InCuTe2 (No. 115)
functional: PBE+D3(BJ)
volume per atom: 27 Å3/atom
lab value: InCuTe2 (I-42d): volume = 29.33 Å³/atom (diffraction)

WK2Cl6 (No. 225)
functional: DFT-PBEsol
volume per atom: 25 Å3/atom

PdSn3Cd4Li8 (No. 221)
functional: DFT-PBEsol
volume per atom: 17 Å3/atom

HfScZr2Cu4Si8 (I4mm)
functional: DFT-PBE
volume per atom: 16 Å3/atom

Cu3Mg (No. 166)
functional: PET-OMAD-S (machine-learned potential)
volume per atom: 13 Å3/atom

Sb4AsPS4 (Cm)
functional: DFT-PBEsol
volume per atom: 23 Å3/atom

jadeite (AlNaSi2O6)
functional: SevenNet-0 (machine-learned potential)
volume per atom: 10 Å3/atom
lab value: volume = 10.04 Å³/atom (194 K, diffraction)

In3P2Sb (No. 20)
functional: DFT-PBE
volume per atom: 29 Å3/atom